Calculated properties

With HSE06+D3(BJ), we obtain for C$_{10}$H$_6$I$_6$N$_2$O$_2$ [P-1] a calculated minimum direct energy gap of 2.367 eV and an orientationally averaged effective hole mass (harmonic average) of 2.764 m_0.
With DFT (LDA), we obtain for AgHfF$_6$ [P4/mmm] (P4/mmm site ordering, fraction of unlike pairs = 67%) (remark: doubtful: it includes the strain energy of another functional's geometry) a relative energy E$_{rel}$ (reference: Fm-3m ordering) of -15.44 meV per atom.
Calculations on Ni$_2$MgSi$_2$ [Cmcm] with hybrid DFT (HSE06) (remark: doubtful: it includes the strain energy of another functional's geometry) yield a formation enthalpy of -0.44 eV atom⁻¹.
With HSE06+D3(BJ), we obtain for SnH$_2$F$_2$ [C2/c] (remark: doubtful: it includes the strain energy of another functional's geometry) a formation enthalpy of -1.19 eV atom⁻¹.
With hybrid DFT (HSE06), we obtain for MnCdTe$_2$ [Cm] a calculated band gap of 2.11 eV. When MnCdTe2 (alloy, F-43m) is measured, the band gap is 2.2 eV (293 K, optical absorption edge).
With hybrid DFT (HSE06), we obtain for TiSnSe$_4$ [P-42c] (at a pressure of 1.5 GPa) (remark: doubtful) a calculated band gap of 0.33 eV.
Calculations on Ni$_4$ZrHf$_2$Si$_4$ [Immm] with DFT-PBEsol yield a formation enthalpy of -0.95 eV atom⁻¹.
With DFT (r2SCAN), we obtain for Sn$_4$S$_3$Te [Cmmm] (at a pressure of 4 GPa) a calculated band gap of 0.00 eV.